According to DFT (LDA), AuInSSe (space group #160) (under an applied pressure of 6 GPa) has a density of states within about 0.2 eV of the Fermi energy of 0.453 states/eV per atom and a mean magnitude of the group velocity on the Fermi surface of 5.937 10⁵ m/s.
According to PBE+U, Sc2BiCoO6 (space group Cc) has a max. atomic spin moment m_s of 2.980 Bohr magnetons.
According to DFT-PBE, Co₂NiSi₆ (space group #139) (biaxially strained by -1% in the (001) plane) has a density of states within about 0.2 eV of the Fermi energy of 0.238 states/eV per atom.
According to DFT (LDA), Nb₂S₅ (space group #59) has a density of 3.350 g/cm^3, a mean nearest-neighbour distance of 2.259 Å, a cell parameter a of 4.594 Å, a lattice parameter b of 15.08 Å, a cell parameter along the c axis of 4.954 Å and a d_min(Nb–any atom) of 2.155 Å.
According to CHGNet 0.3.0 (machine-learned potential), Mn₄GaAlB₄ (space group #12) (biaxially strained by +0.5% in the (010) plane) has a volume per atom of 9.5 A^3/atom.
At the DFT (LDA) level, α-FeF₃ shows a max. atomic spin moment m_s of 4.111 Bohr magnetons. Experimentally, it has an ordered moment of 4.45 μB (rhombohedral, for Fe, neutron diffraction).
According to DFT-r2SCAN, CrBO3 (space group R-3c) has a max. atomic spin moment m_s of 2.920 Bohr magnetons.
According to DFT-PBE, perovskite RbMnF₃ (space group #221) (remark: not the ground state) has a magnetic moment per atom of 1.00 μB per atom.
At the HSE06@PBE level, HfZrO4 (space group Pmmn) (+2.4% biaxial strain in the (001) plane) shows a calculated E_gap of 5.77 eV.
At the HSE06+D3(BJ) level, wurtzite InP (space group P63mc) shows a calculated E_gap of 1.28 eV. Experiment gives InP (P63mc) a band gap of 1.42 eV (nanostructure, 300 K, photoluminescence).
According to DFT (LDA), marcasite-type RuSb₂ (biaxially strained by -2% in the (001) plane) has a calculated E_gap of 0.00 eV. As measured, unstrained RuSb2 (Pnnm) has a band gap of 0.3 eV (powder, 300 K, thermal activation of conductivity).
According to PBEsol+SOC, Cd₂SSe (space group #166) (remark: doubtful) has a density of states within about 0.2 eV of the Fermi energy of 0.130 states/eV per atom.
According to DFT-PBE, Hg2ZnTe3 (space group Imm2) (+3% uniaxial strain along [010]) has an energy difference ΔE with respect to the unstrained lattice of 3.934 meV per atom and a uniaxial stress σ (positive in tension) of 1.240 GPa.
According to DFT-PBEsol, delta-MoN (space group #186) (uniaxial strain ∥ [11̄00]: -2%) (remark: doubtful: the cells may differ in a second way, such as a distortion that only some of them made, so their differences needn't come from the stated change) has a density of states within about 0.4 eV of the Fermi energy of 0.419 states/eV per atom, an energy difference ΔE with respect to the unstrained lattice of 6.586 meV per atom and a uniaxial stress σ (positive in tension) of -9.969 GPa.
According to DFT-r2SCAN, HfWO4 (space group Cmmm) (-1.5% biaxial strain in the (001) plane, other dimensions held) has a mean nearest-neighbour distance of 2.006 Å, a d_min(W–first shell) of 1.971 Å and a longest center-to-vertex distance in the W coordination polyhedron of 2.039 Å.
According to GLLB-SC, CaZnSeTe (space group #160) (remark: doubtful) has a directionally averaged hole effective mass (harmonic mean) of 0.406 m₀.
According to DFT-PBE, YMn2O4 (space group C2/c) (-1% biaxial strain in the (001) plane) (remark: not the ground state; doubtful) has a CBM effective mass of 1.21 m₀.
According to r2SCAN+D3(BJ), MgZn₄S₅ (space group #160) has a calculated minimum direct band gap of 2.859 eV.
At the DFT-r2SCAN level, InTe (space group #187) (+1.5% biaxial strain in (0001), no Poisson relaxation) shows a CBM effective mass of 0.07 m₀. Experiment gives unstrained InTe (tetragonal, I4/mcm) an electron mass of 0.09 m_e.
At the GW (G₀W₀@PBE) level, GaAs (uniaxial strain ∥ [111]: -4.5%) (remark: doubtful: the step to a band edge, which was taken from another method's bands, may not hold here) shows a calculated minimum direct band gap of 0.277 eV. Experiment gives unstrained GaAs (zincblende, F-43m) a band gap of 1.43 eV.
At the DFT-r2SCAN level, Al₂CoCu (space group #123) (uniaxial strain ∥ [110]: +2.4%) shows a frequency of the lowest Γ-point optical mode (negative values denote imaginary frequencies) of 152.7 1/cm.
At the PET-MAD-S 1.6 (machine-learned potential) level, Sn6GeSi9 (space group R3m) shows a compression modulus of 62 GPa.
According to DFT-PBEsol, PbSnCdS₃ (space group #107) has a volume per atom of 23.4 A^3/atom.
According to rev-vdW-DF2, CuGaO2 (space group Cmc21) (+0.8% uniaxial strain along [001]) has a longest center-to-vertex distance in the Ga coordination polyhedron of 1.989 Å and a ⟨ε_⊥⟩ of -0.219 %.